{"formula": "LiGaS2", "sg": "I-42d, no. 122", "xc": "SevenNet-l3i5+D3(BJ) (machine-learned potential)", "formation energy [eV/atom]": -1.13}
{"formula": "ZrWGe2Si2", "sg": "P4mm", "xc": "HSE06 hybrid DFT", "remark": "doubtful: it includes the strain energy of another functional's geometry", "formation energy [eV/atom]": -0.26}
{"formula": "VAlO2", "sg": "R-3m, no. 166", "xc": "r2SCAN+D3(BJ)", "remark": "doubtful: the cells may be in different spin or electronic states, so their differences needn't come from the stated change", "formation energy [eV/atom]": -2.09}
{"formula": "MgScCu3Ag", "sg": "R3m, no. 160", "xc": "r2SCAN-L", "formation energy [eV/atom]": -0.15}
{"formula": "Au2SnInSb", "sg": "P3m1, no. 156", "xc": "PET-OMat-S (machine-learned potential)", "formation energy [eV/atom]": -0.12}
{"formula": "Ba2SnGe", "sg": "Amm2, no. 38", "xc": "r2SCAN+SOC", "remark": "doubtful: it includes the strain energy of another functional's geometry", "formation energy [eV/atom]": -0.77}
{"formula": "Li2YGaTe4", "sg": "I-4", "xc": "SCAN+rVV10", "formation energy [eV/atom]": -0.91}
{"formula": "Pd3Ge", "sg": "I4/mcm", "xc": "r2SCAN+SOC", "formation energy [eV/atom]": -0.42}
{"formula": "RaPdO3", "sg": "P63mc, no. 186", "xc": "r2SCAN meta-GGA", "formation energy [eV/atom]": -1.61}
{"formula": "Fe3GaAl2", "sg": "P4/mmm, no. 123", "xc": "r2SCAN meta-GGA", "remark": "doubtful: it relaxed to a cell whose proportions differ from the given one's by over 8%", "formation energy [eV/atom]": -0.09}
{"formula": "CdZr3N4", "sg": "I4/mmm, no. 139", "xc": "r2SCAN meta-GGA", "formation energy [eV/atom]": -1.37}
{"formula": "Nb2Pd3", "sg": "Immm, no. 71", "xc": "SevenNet-0 (machine-learned potential)", "formation energy [eV/atom]": -0.35}
{"formula": "Zr2NiSi", "sg": "P21/m, no. 11", "xc": "DFT (PBEsol)", "formation energy [eV/atom]": -0.75}
{"formula": "BaPtZn3", "sg": "I4mm", "xc": "DFT-LDA", "formation energy [eV/atom]": -0.41}
{"formula": "K2Na2TiTe4", "sg": "C222, no. 21", "xc": "AM05", "remark": "doubtful: it includes the strain energy of another functional's geometry", "formation energy [eV/atom]": -0.84}
{"formula": "ScFeO3", "sg": "Amm2", "xc": "mBEEF", "remark": "not the ground state", "formation energy [eV/atom]": -2.69}
{"formula": "CaAu2SiSTe3", "sg": "Cm", "xc": "AM05", "formation energy [eV/atom]": -0.43}
{"formula": "SrSn3Se4", "sg": "Cmmm, no. 65", "xc": "HSE06 hybrid DFT", "formation energy [eV/atom]": -0.84}
{"formula": "ZrIrBi", "sg": "F-43m, no. 216", "xc": "DFT (PBEsol)", "formation energy [eV/atom]": -0.66}
{"formula": "NbIrSi", "sg": "F-43m, no. 216", "xc": "r2SCAN meta-GGA", "formation energy [eV/atom]": -0.86}
{"formula": "La3YS6", "sg": "P3m1", "xc": "DFT (PBEsol)", "formation energy [eV/atom]": -2.15}
{"formula": "Rb2AuCl", "sg": "Fm-3m, no. 225", "xc": "r2SCAN meta-GGA", "formation energy [eV/atom]": -1.21}
{"formula": "NbNi", "sg": "P4/mmm", "xc": "PET-OMat-S (machine-learned potential)", "formation energy [eV/atom]": -0.14, "observed": "Nb6.5Ni6.5 (alloy, R-3m): formation enthalpy -293.8 kJ/mol (calorimetry)"}
{"formula": "In2Ga2P3Sb", "sg": "Cmm2", "xc": "PET-OMAD-S (machine-learned potential)", "formation energy [eV/atom]": -0.19}